Computed values

PBEsol+D3 gives Ag3Na2P2Rb (R-3m) a volume per atom of 22.5 Å³/atom.
DFT-PBEsol gives Ba3PbO4 (Cmmm) a volume per atom of 19.8 Å³/atom.
MACE-MPA-0+D3(BJ) (machine-learned potential) predicts that BiS2 (C2/m) has a volume per atom of 25.8 Å³/atom.
DFT-PBEsol gives AuCu3-type In3U a volume per atom of 23.7 Å³/atom. Experiment gives In3U (Pm-3m) a volume of 24.35 Å³/atom (diffraction).
DFT-r2SCAN predicts that Al3AuGe2In3 (P-62m) has a volume per atom of 20.0 Å³/atom.
rev-vdW-DF2 predicts that TlI-type SSn (+1.6% uniaxial strain along [010]) has a volume per atom of 24.4 Å³/atom. Experiment gives unstrained SSn (Pnma) a volume of 24.31 Å³/atom (diffraction).
WC predicts that LaAgO (P4/nmm) has a volume per atom of 20.5 Å³/atom.
rVV10 predicts that C14H24Ge2 (C2/m) (at 4 GPa) has a volume per atom of 8.1 Å³/atom.
DFT-r2SCAN predicts that Ca2LiO6Ru (I4/m) (-0.8% uniaxial strain along [110]) has a volume per atom of 10.9 Å³/atom.
DFT-r2SCAN predicts that Al2Co3Cu (Cm) (remark: doubtful: it relaxed to a cell whose proportions differ from the given one's by over 8%) has a volume per atom of 11.9 Å³/atom.
PET-MAD-S 1.6 (machine-learned potential) predicts that CdPbSe4Sn2 (Cccm) has a volume per atom of 26.8 Å³/atom.
DFT-r2SCAN gives FK3Te (Pm-3m) a volume per atom of 29.0 Å³/atom.